When WRu3Al2 [P4/mmm] (+2% biaxial strain in the (100) plane) is calculated with HISS, the density of states N(E) averaged over approximately EF ± 0.2 eV is 0.263 states/eV per atom and the average in-plane stress (σxx + σyy)/2 (tensile > 0) is 8.658 GPa.
When Rh2PdAl [P4/mmm] (on the lattice of Rh2CuAl) is calculated with HISS, the lowest q = 0 optical phonon frequency ν_opt (minus sign if imaginary) is 86.72 1/cm.
When ordered Cs0.75K0.25Au [Pm-3m] is calculated with PBEsol+D3, the ΔHf is 0.2 eV/atom.
We ran HISS+SOC on BaPtCu4 [P-6m2] and found that its theoretical electronic band gap is 0.0 eV.
Experimentally, N2 (Pa-3) has an optical gap of 8.5 eV (film, 6 K, VUV absorption). When N [P63/mmc] (+1.5% uniaxial strain along [11-20]) is calculated with HSE06+D3, the theoretical electronic band gap is 9.2 eV.
We ran DFT-r2SCAN on K2Ca2SbBi [P4mm] (remark: doubtful) and found that its orientationally averaged effective hole mass (harmonic average) is 2.233 m0.
We ran DFT-r2SCAN on Cu3Zr2TiN6 [C2/m] and found that its mean Cu-site bond distance (CN = 6) is 2.318 Å.
In the lab, unstrained Fe3Ge (Fm-3m) shows a saturation moment per atom of 1.323 μB (saturation magnetisation). We ran DFT-r2SCAN on D03 Fe3Ge (+3% biaxial strain in the (110) plane, other dimensions held) and found that its net spin moment is 1.9 μB per atom.
We ran rSCAN on ZrNbVN3 [P6322] and found that its volume per atom is 11 Å³ per atom.
When Sb2Se [P4/nmm] is calculated with DFT (LDA), the ΔHf is 0.1 eV/atom.
We ran TPSS on FrKI2 [R-3m] and found that its volume per atom is 56 Å³ per atom.
When Ti5NbCN5 [P3m1] is calculated with SevenNet-0 (machine-learned potential) (remark: without LO-TO splitting), the highest phonon wavenumber at q = 0 (without LO–TO splitting) is 632 1/cm.
When Cd2ZnS3 [P63mc] is calculated with DFT (LDA) (remark: doubtful: it includes the strain energy of another functional's geometry), the ΔHf is -0.7 eV/atom.
When hcp Al [P63/mmc] is calculated with rSCAN, the basal-plane ρλ is 5.104 10⁻¹⁶ Ω m², the out-of-plane (c-axis) ρλ product is 4.543 10⁻¹⁶ Ω m² and the energy relative to fcc is 45.51 meV per atom.
When Ga2NAs [R3m] (at 12 GPa) is calculated with DFT-r2SCAN, the a-axis length is 3.465 Å, the unit cell dimension c is 17.52 Å, the theoretical density is 6.245 g/cm³, the mean nearest-neighbor separation is 2.038 Å, the shortest bond length from As to its first coordination sphere is 2.274 Å and the maximum first-shell As–neighbour separation r_max is 2.360 Å.
We ran MACE-MPA-0 (machine-learned potential) on Ba2TiSnS6 [Fm-3m] and found that its G_VRH is 30.40 GPa, its Young's modulus E in the Hill approximation is 79.02 GPa, its elastic stiffness c11 is 105.8 GPa, its elastic stiffness c12 is 45.79 GPa, its elastic stiffness c44 is 30.66 GPa and its ν_VRH is 0.300.
When YAgTe2 [C2/m] is calculated with DFT-HSE06, the theoretical lowest direct band-gap energy E_dir is 1.891 eV.
We ran DFT (LDA) on Ta2NbSb [P42/mmc] and found that its theoretical electronic band gap is 0.0 eV.
We ran MS-B86bl on Pt3Cd [Pm-3m] (on the lattice of Pt3In) and found that its theoretical electronic band gap is 0.0 eV.
We ran rev-vdW-DF2 on fluorite-type PtAl2 [Fm-3m] (-1.2% uniaxial strain along [111]) and found that its lowest q = 0 optical phonon frequency ν_opt (minus sign if imaginary) is 231.6 1/cm.
We ran r²SCAN+SOC on ScPt6In [P4/mmm] and found that its volume per atom is 16 Å³ per atom.
We ran DFT-r2SCAN on KCdP [P63/mmc] and found that its conduction-band effective mass is 0.08 m0.
When NbRhSn [F-43m] (-0.75% uniaxial strain along [111]) is calculated with DFT-HSE06, the theoretical lowest direct band-gap energy E_dir is 1.524 eV.
When MgYScAl [F-43m] is calculated with DFT (LDA), the elastic stiffness c44 is 70.70 GPa, the ν_VRH is 0.242, the longitudinal wave velocity of the polycrystalline aggregate is 5.824 km s⁻¹, the speed of sound (shear waves, polycrystal) is 3.395 km s⁻¹ and the Debye characteristic temperature from elastic data is 403.5 K.
When RhSn2 [Fm-3m] is calculated with HISS, the elastic stiffness c44 is 31.97 GPa, the ν_VRH is 0.375, the longitudinal wave velocity of the polycrystalline aggregate is 4.325 km s⁻¹, the speed of sound (shear waves, polycrystal) is 1.935 km s⁻¹ and the Debye characteristic temperature from elastic data is 236.7 K.
We ran DFT-PBEsol on ZnPt [Pm-3m] and found that its theoretical density is 15.48 g/cm³, its mean nearest-neighbor separation is 2.628 Å, its a-axis length is 3.035 Å and its mean Zn-site bond distance (CN = 8) is 2.628 Å.
When Mg2YSi2 [P4/mmm] is calculated with DFT (LDA), the density of states N(E) averaged over approximately EF ± 0.4 eV is 0.291 states/eV per atom.
When K2YBiS4 [P2/m] (+0.75% uniaxial strain along [100]) is calculated with DFT-HSE06, the a-axis length is 7.151 Å, the b lattice parameter is 4.069 Å, the unit cell dimension c is 7.697 Å, the theoretical density is 3.925 g/cm³, the mean nearest-neighbor separation is 2.888 Å and the shortest bond length from Y to its first coordination sphere is 2.773 Å.
When MgSbSeSI [C2/m] is calculated with DFT-r2SCAN, the direction-averaged optical dielectric constant is 7.607 and the n_avg (long-wavelength limit, mean over directions) is 2.758.
When Cs4TlI4Cl [I4] is calculated with DFT-r2SCAN (remark: without LO-TO splitting), the highest phonon wavenumber at q = 0 (without LO–TO splitting) is 104 1/cm.
We ran DFT-r2SCAN on Cd2Sn2P3Sb [C2] (+4.5% biaxial strain in the (010) plane, other dimensions held) (remark: without LO-TO splitting) and found that its highest phonon wavenumber at q = 0 (without LO–TO splitting) is 286 1/cm.
We ran LC-ωPBE on Fr2Tl2I3Br [Pm] (-1% uniaxial strain along [001]) and found that its theoretical electronic band gap is 8.3 eV.